First-principles data

crystal & space group & system & theory & calculated band gap E$_{g}$ [eV] & experimental value \\
\hline
SnCuAg & - & (001) thin film, ≈13-Å-thick layer & r2SCAN & 0.00 & - \\
rock-salt NaBr & Fm-3m & (001) surface, 8.9 Å film & HSE06@PBE & 5.40 & bulk NaBr (rock-salt, Fm-3m): band gap 7.5 eV (approximate) \\
zinc-blende SiC & - & - & HSE06@PBE & 2.26 & band gap 2.39 eV (3C, 298 K) \\
AlInGa4As6 & Cm & (010) surface, 12.2 Å film & HSE06@PBE & 1.44 & - \\
(0001)-oriented corundum-type Ti$_{2}$O$_{3}$ surface & R$\bar{3}$c, No. 167 & 7.0 Å thick film & PBE & 0.00 & bulk Ti2O3 (corundum, R-3c): band gap 0.1 eV (earlier experiment) \\
orthorhombic NbB$_{2}$ & Cmmm, No. 65 & - & r2SCAN & 0.00 & NbB2 (phase not stated): band gap 0 eV (metallic, no gap) \\
rhombohedral ordered Cd$_{0.6}$Zn$_{0.4}$S$_{0.6}$Se$_{0.4}$ & R3m, No. 160 & - & PBE+U & 0.83 & - \\
PdSeS & Pca21 & (100) surface, 5.7 Å film & HSE03 & 0.00 & bulk PdSeS (alloy, Pbca): band gap 0.65 eV \\
(11$\bar{2}$0)-oriented rhombohedral ordered PbS$_{0.4}$Se$_{0.4}$Te$_{0.2}$ surface & R$\bar{3}$m, No. 166 & 4.3 Å thick film & HSE03 & 1.86 & - \\
PbS & P63mc & (11-20) surface, 4.1 Å film & PBEsol & 1.54 & PbS (phase not stated): band gap 0.4 eV (298 K, depends on assumed effective masses, p-n junction measurements) \\
C$_{2}$GaV(11$\bar{2}$0) slab & P6$_{3}$mc & 5.0 Å thick & HSE06 & 1.01 & - \\
orthorhombic ZnCd$_{2}$SeTe$_{2}$ & Imm2, No. 44 & - & PBEsol & 0.57 & - \\